DFT results

With PET-MAD-S 1.6 (machine-learned potential), we obtain for ordered PbSe0.5Te0.5 in P3m1 (under 0.5 GPa) a volume of 39 Å³ per atom. Calculations on ordered Si2.5Ge0.5C2 in I-4 with DFT (PBEsol) yield an elastic stiffness coefficient c33 of 316.8 GPa, an elastic stiffness coefficient c44 of 180.0 GPa, a VRH Poisson's ratio of 0.185, a HV (empirical estimate) of 21.25 GPa, an aggregate compressional wave velocity VP of 10.03 km/s and a shear sound speed (polycrystalline) of 6.238 km/s. Calculations on ordered Mg0.75Hg0.25S in Cmmm (under +1.8% shear between [100] and [010]) with HISS yield a calculated bandgap energy of 1.6 eV. Calculations on SiC in I212121 (at 15 GPa) with DFT (PBEsol) yield a volume of 10 Å³ per atom. Experimentally, SiC (R3m) at ambient pressure has a volume of 10.33 Å³/atom (diffraction). Calculations on Na3Ba3P2Sb in P-62m with mBEEF (remark: doubtful: the cell isn't fully relaxed) yield a conduction-band effective mass of 0.40 m0. With PBEsol+DMFT, we obtain for V4N2PAs in P-6m2 a largest long-lived d-shell local moment in the paramagnetic state of 0.257 μB, a largest instantaneous d-shell magnetic moment of 1.830 μB and a m*/m_band of 1.333. Calculations on TiNbHf2N4 in Pmm2 with DFT (PBEsol) yield a ΘD (elastic) of 589.3 K. Calculations on TeSe2 in C2/m ([001] axis strained uniaxially by +1%) with r2SCAN+D4 yield an elastic strain energy of 0.345 meV per atom and a uniaxial stress σ (positive in tension) of 0.351 GPa.